With r2SCAN, we obtain for orthorhombic rubidium dysprosium double sulfate (Pnna) an electrons per atom (filled shells, Rb 4p) of 6.0, a band centre from the valence band top (filled shells, Rb 4p) of -7.68 eV, an electrons per atom (filled shells, Dy 5d) of 1.1, a band centre from the valence band top (filled shells, Dy 5d) of -3.83 eV, an electrons per atom (filled shells, S 3p) of 1.2 and a band centre from the valence band top (filled shells, S 3p) of -5.99 eV. With r2SCAN, we obtain for orthorhombic NbFeAs (Pnma) a bulk modulus of 164 GPa. Calculations on DyCu4In (F-43m) with r2SCAN yield a mean Bader basin volume (Dy) of 15.5 Å³, a mean Bader basin volume (Cu) of 14.1 Å³ and a mean Bader basin volume (In) of 20.1 Å³. With r²SCAN shifted to the HSE06 gap, we obtain for trigonal NdTbO2(CN2) (P3m1) a refractive index at long wavelengths of 1.96, an electronic permittivity of 3.85, a refractive index at 589 nm of 2.00, a birefringence at long wavelengths of 0.308, a birefringence at 589 nm of 0.337 and a Abbe number of 36. Calculations on Tl2FeP2O6 (C2/m) with r²SCAN+U yield a mean spins with what they induce (Fe) of 4 μB. Calculations on cubic Zr2Rh6B (Fm-3m) with r2SCAN yield an absorption of a small sphere in water (400 to 700 nm) of 7.6 μm²/μm³ and an absorption of a small sphere in water (700 to 1350 nm) of 5.4 μm²/μm³. Calculations on C8H10FeN4O6S2 (P-1) with r²SCAN+rVV10 yield an electron mass (at 19° from [101]) of 3.6 m_e, an electron mass (at 17° from [1−1−1]) of 5.6 m_e and an electron mass (at 12° from [110]) of 11 m_e. With r2SCAN, we obtain for Pt9CuAl2 (P4/mmm) a mean Bader basin volume (Pt) of 17.3 Å³, a mean Bader basin volume (Cu) of 10.1 Å³ and a mean Bader basin volume (Al) of 5.0 Å³. Calculations on AlBr3 (C2/m) with r²SCAN+rVV10 yield a volume of 26.9 Å³/atom. Experiment gives AlBr3 (P21/c) a volume of 33.86 Å³/atom (diffraction). With r²SCAN shifted to the HSE06 gap, we obtain for tetragonal Ba2AuInO4 (P4/mmm) a refractive index at 589 nm (across c) of 2.10 and a refractive index at 589 nm (along c) of 2.22. With HSE06, we obtain for Rb2KGaBr4 (P2/m) a calculated band gap of 4.18 eV. Calculations on monoclinic USc2NbC4 (P2/m) with r2SCAN yield a mean Bader basin volume (U) of 15.7 Å³, a mean Bader basin volume (Sc) of 9.5 Å³, a mean Bader basin volume (Nb) of 11.6 Å³ and a mean Bader basin volume (C) of 14.3 Å³. Calculations on hexagonal La3Co3Ag (P63/m) with r2SCAN yield a mean Bader basin volume (La) of 26.8 Å³, a mean Bader basin volume (Co) of 16.7 Å³ and a mean Bader basin volume (Ag) of 35.3 Å³. With r²SCAN+rVV10, we obtain for C14H7NaO8 (P-1) an electron mass within layers of 4.4 m_e, an electron density of states mass of 3.7 m_e, an effective density of conduction states at 300 K of 1.8e+20 per cm³, a distance to the next conduction band of 0.25 eV, a hole mass of 7.0 m_e and a hole mass within layers of 5.2 m_e. Calculations on monoclinic Y3Sc2S7 (C2/m) with r2SCAN yield a calculated band gap of 0.00 eV. Calculations on orthorhombic barium metaniobate (Pbam) with r2SCAN yield a mean Bader basin volume (Ba) of 23.0 Å³, a mean Bader basin volume (Nb) of 9.3 Å³ and a mean Bader basin volume (O) of 13.9 Å³. Calculations on Ti2Au6Zn (C2/m) with r2SCAN yield a resistivity times mean free path along worst axis of 30.0 ×10⁻¹⁶ Ω m². With r2SCAN, we obtain for orthorhombic TiV5W6 (Immm) a volume of 14.6 Å³/atom. With r²SCAN+U, we obtain for Ba8Mn8O23 (Amm2) a distance to the next valence band of its spin of 0.00 eV. Calculations on orthorhombic C4H8Br4O2Sn (Pbcn) with r²SCAN+rVV10 yield a field gradient Vzz (Sn) of -9.84 ×10²¹ V/m², a field gradient's asymmetry (Sn) of 0.75, a field gradient Vzz (O) of -20.3 ×10²¹ V/m², a field gradient's asymmetry (O) of 0.49, a quadrupole coupling size (O) of 12.5 MHz and a highest NQR line (O) of 3.61 MHz. Calculations on cubic MgNi10P3 (Fm-3m) with r2SCAN yield an interband ε2 (0.5 eV) of 48, an interband ε2 (0.75 eV) of 50, an interband ε2 (1 eV) of 45, an interband ε2 (1.25 eV) of 39, an interband ε2 (1.5 eV) of 29 and an interband ε2 (2 eV) of 16. With r2SCAN, we obtain for monoclinic Cs2K2NaReO6 (C2/m) an energy above hull of 38 meV/atom, a cohesive energy of 4.18 eV/atom, a density of 5.03 g/cm³ and a formation energy with spin-orbit coupling of -1.783 eV/atom. With r²SCAN+rVV10, we obtain for orthorhombic Cu4Ge3SiO12 (Pmm2) a hole density of states mass of 5.8 m_e, an effective density of valence states at 300 K of 3.5e+20 per cm³ and a distance to the next valence band of its spin of 0.00 eV. With r2SCAN, we obtain for Hf2Ta4C3As3 (C2/c) an electrons per atom (filled shells, Hf 5d) of 3.1, an electrons per atom (filled shells, Ta 5d) of 3.9, a band centre from the Fermi level (filled shells, Ta 5d) of -3.84 eV, an electrons per atom (filled shells, C 2p) of 3.3, a band centre from the Fermi level (filled shells, C 2p) of -4.73 eV and an electrons per atom (filled shells, As 4s) of 1.5.